Task: estimate the SCAN0 result for As substituting for S (AsS) (5-fold site) in cubic Ba₆S₈Zr (space group Fm3̄m, #225) (1 out of 16).
Answer: computed widest gap near the Fermi level 1.990 eV, computed gap between filled and empty levels 0.000 eV, net spin moment of the cell 1 μB and largest spin moment on one atom 0.378 μB

Task: estimate the DFT (PBEsol) result for a neutral F vacancy (site 1 of 3) in CuSiF6 (space group P-1) (32-atom cell).
Answer: computed widest gap near the Fermi level 3.395 eV and computed gap between filled and empty levels 0.000 eV

Q: What does r2SCAN+D3(BJ)-ATM give for monoclinic ordered Sn₀.₅Ge₀.₁Si₀.₄ (space group Cm, #8)?
A: The computed widest gap near the Fermi level is 0.583 eV and the computed gap between filled and empty levels is 0.583 eV.

Q: What does HSE06 hybrid DFT give for a neutral S vacancy (site 2 of 4) in Zn6S4SeTe (space group Cm) (36-atom cell)?
A: The computed widest gap near the Fermi level is 2.242 eV and the computed gap between filled and empty levels is 2.242 eV.

Task: estimate the HSE06 hybrid DFT result for a neutral vacant Ge site (VGe) (site 2 of 2) in a sheet of As₂Ge (48 atoms/cell).
Answer: computed widest gap near the Fermi level 1.012 eV and computed gap between filled and empty levels 0.542 eV

Task: estimate the HISS result for monoclinic BiHf₂NaO₆ (space group C2/m, #12).
Answer: computed widest gap near the Fermi level 4.754 eV and computed gap between filled and empty levels 4.754 eV

Task: estimate the r2SCAN meta-GGA result for triclinic ordered Ga₀.₅Al₀.₅P₀.₇₅As₀.₂₅ (space group P1, #1).
Answer: computed widest gap near the Fermi level 1.692 eV and computed gap between filled and empty levels 1.692 eV

Q: What does B1WC give for tetragonal BaLa₂MnS₅ (space group I4/mcm, #140) (remark: not the ground state)?
A: The computed widest gap near the Fermi level is 1.640 eV, the computed gap between filled and empty levels is 1.640 eV and the largest spin moment on one atom is 4.159 μB.
In experiments on it, the ordered moment is 4.21 μB (for Mn, 7 K, powder neutron diffraction).

Task: estimate the HSE06+D3(BJ) result for Sb substituting for Se (site 6 of 6) in In7GaTe2Se6 (space group Pm) (1 in 12).
Answer: computed widest gap near the Fermi level 0.463 eV and computed gap between filled and empty levels 0.000 eV

Q: What does HSE06@PBE give for a neutral vacant I site (VI) in PbFCl-type BaFI (24 atoms/cell)?
A: The computed widest gap near the Fermi level is 3.610 eV, the computed gap between filled and empty levels is 0.748 eV and the largest spin moment on one atom is 0.014 μB.

Task: estimate the HSE06 hybrid DFT result for C substituting for O (CO) in ilmenite-type MgO₃Si (1 out of 42).
Answer: computed widest gap near the Fermi level 3.006 eV, computed gap between filled and empty levels 3.006 eV, net spin moment of the cell 2 μB and largest spin moment on one atom 0.972 μB
Experiment gives undoped MgO3Si (enstatite, Pbca) a band gap of 8.8 eV (300 K, normal-incidence specular reflectance).

Q: What does HSE06 hybrid DFT give for I substituting for S (4-fold site) in Mo3S4 (space group R-3) (1 in 16)?
A: The computed widest gap near the Fermi level is 0.686 eV and the computed gap between filled and empty levels is 0.000 eV.
When undoped Mo3S4 (Mo6PbS8 type, R-3) is measured, the band gap is 0 eV (a metal, no gap).

Q: What does HSE06 hybrid DFT give for Hf substituting for Y (HfY) in rhombohedral IrO₁₂Y₆ (space group R3̄, #148) (1 out of 12)?
A: The computed widest gap near the Fermi level is 2.244 eV, the computed gap between filled and empty levels is 1.335 eV, the net spin moment of the cell is 5 μB and the largest spin moment on one atom is 1.280 μB.

Q: What does rVV10 give for monoclinic FI₂KSn (space group P2₁/m, #11)?
A: The computed widest gap near the Fermi level is 2.391 eV and the computed gap between filled and empty levels is 2.391 eV.

Task: estimate the DFT (PBEsol) result for a neutral vacant Li site (VLi) (site 1 of 2) in orthorhombic Cs₂GaLi₃O₄ (space group Ibam, #72) (40 atoms/cell).
Answer: computed widest gap near the Fermi level 3.896 eV and computed gap between filled and empty levels 0.000 eV

Task: estimate the HSE06 hybrid DFT result for a free-standing 2D crystal of Cl₆Mg₂Mn.
Answer: computed widest gap near the Fermi level 5.052 eV, computed gap between filled and empty levels 5.052 eV and largest spin moment on one atom 4.622 μB

Task: estimate the DFT-LDA result for Br substituting for I (BrI) (6-fold site) in orthorhombic AgHgIS (space group Pmma, #51) (1 out of 8) (remark: doubtful: it relaxed to a cell whose proportions differ from the given one's by over 8%).
Answer: computed widest gap near the Fermi level 1.113 eV and computed gap between filled and empty levels 1.113 eV

Task: estimate the r2SCAN+D3(BJ) result for Al substituting for In (AlIn) (site 3 of 3) in tetragonal GaIn₆N₇ (space group I4̄m2, #119) (8.33% Al-doped).
Answer: computed widest gap near the Fermi level 0.324 eV and computed gap between filled and empty levels 0.324 eV

Task: estimate the DFT (PBEsol) result for W substituting for Cr (WCr) in tetragonal BaCrO₄ (space group I4₁/a, #88) (1 out of 10).
Answer: computed widest gap near the Fermi level 2.640 eV and computed gap between filled and empty levels 2.640 eV
In the lab, undoped BaCrO4 (Pnma) shows a band gap of 2.6 eV.

Task: estimate the r2SCAN+rVV10 result for a neutral vacant Cd site (VCd) (site 2 of 7) in triclinic ordered Cd₀.₈₇₅Hg₀.₁₂₅S₀.₅Se₀.₅ (space group P1, #1) (32 atoms/cell).
Answer: computed widest gap near the Fermi level 1.113 eV and computed gap between filled and empty levels 0.000 eV

Q: What does DD-r2SCANH give for cubic Al₆BGaN₈ (space group F4̄3m, #216)?
A: The computed widest gap near the Fermi level is 5.249 eV and the computed gap between filled and empty levels is 5.249 eV.

Task: estimate the HSE06 hybrid DFT result for In substituting for Cu (InCu) in chalcopyrite-type CuN₂P (1 out of 8).
Answer: computed widest gap near the Fermi level 1.694 eV and computed gap between filled and empty levels 0.591 eV

Task: estimate the MS-PBEl result for neutral S on the Se site (SSe) in a sheet of S₄Se₂Sn₃ (36 atoms/cell).
Answer: computed widest gap near the Fermi level 1.548 eV and computed gap between filled and empty levels 1.548 eV

Q: What does DFT (PBEsol) give for trigonal AgCl₆KRu (space group P312, #149)?
A: The computed widest gap near the Fermi level is 1.487 eV and the computed gap between filled and empty levels is 0.059 eV.